First-principles data

Cs2NdGdS4 in P-3m1 / r²SCAN+rVV10 / volume: 30.0 Å³/atom
monoclinic MgCuBr4 in C2/m / r²SCAN+rVV10 / volume: 25.1 Å³/atom
monoclinic Bi5Zn2Ca5 in C2/m / r²SCAN+rVV10 / volume: 29.0 Å³/atom
monoclinic V2CrFeO8 in C2/m / r²SCAN+U / volume: 12.0 Å³/atom
trigonal Ga2Ni3Mn in P-3m1 / DFT-r2SCAN / volume: 12.0 Å³/atom
orthorhombic Ag5Pt5Sr2 in Pmmm / DFT-r2SCAN / volume: 19.8 Å³/atom
CePSe in C2/m / DFT-r2SCAN / volume: 24.1 Å³/atom
trigonal CrBaCsH6 in P3m1 / DFT-r2SCAN / volume: 16.1 Å³/atom
tetragonal Mg4KAsP2 in P4/mmm / DFT-r2SCAN / volume: 24.5 Å³/atom
tetragonal InNi6Mn in P4/mmm / DFT-r2SCAN / volume: 11.9 Å³/atom
cubic Rh3Ce in Pm-3m / DFT-r2SCAN / volume: 16.4 Å³/atom; vs experimental value: volume 16.28 Å³/atom (diffraction)
triclinic Np2MnCuO8 in P-1 / r²SCAN+U / volume: 12.4 Å³/atom
orthorhombic Y8Si11 in Imm2 / DFT-r2SCAN / volume: 20.5 Å³/atom
MgPd2In6 in C2/m / DFT-r2SCAN / volume: 22.1 Å³/atom
tetragonal stannous fluoride in P42/mnm / DFT-r2SCAN / volume: 19.0 Å³/atom; vs experimental value: SnF2 (P212121): volume 18.11 Å³/atom (diffraction)
monoclinic C7H14O6P2 in C2/c / r²SCAN+rVV10 / volume: 9.0 Å³/atom
trigonal YCaLiBr6 in P-31c / r²SCAN+rVV10 / volume: 29.5 Å³/atom
tetragonal ZnMg6CaO8 in P4/mmm / DFT-r2SCAN / volume: 10.0 Å³/atom
monoclinic AlFeY4 in C2/m / DFT-r2SCAN / volume: 26.3 Å³/atom
monoclinic Pd4Ba3As4 in C2/m / DFT-r2SCAN / volume: 23.7 Å³/atom
orthorhombic PaNaSe2S in Cmcm / r²SCAN+rVV10 / volume: 26.1 Å³/atom
monoclinic Zn2CaSrAs3 in C2/m / DFT-r2SCAN / volume: 22.8 Å³/atom
monoclinic Zn2Pt3Hf2 in C2/m / DFT-r2SCAN / volume: 17.1 Å³/atom
trigonal CuAs2Se in P3m1 / r²SCAN+rVV10 / volume: 20.9 Å³/atom